Experimentally, ZnS (P63mc) has a volume of 19.81 Å³/atom (4-layer polytype, diffraction). Calculations on 4H-ZnS (P63mc, #186) with CHGNet 0.3.0 (machine-learned potential) yield an atomic volume of 20.2 Å³/atom.
Calculations on Mg3Cu2In (P4/mmm) with MACE-MPA-0 (machine-learned potential) yield an atomic volume of 18.1 Å³/atom.
With PET-OMAD-S (machine-learned potential), we obtain for Al2Sc6CN (Fm-3m, #225) (uniaxially strained by +2.4% along [111]) an atomic volume of 17.6 Å³/atom.
With PBEsol, we obtain for Sn3Mo4Sc4Ge (I4mm, #107) an atomic volume of 19.1 Å³/atom.